Ca3MgSi2O8 (C2/c): calculated and measured properties

Volume
- calculated, DFT (r2SCAN): 11.72 Å³/atom
- calculated, hybrid DFT (HSE06): 11.78 Å³/atom
- expt.: 11.76 Å³/atom (293 K, diffraction)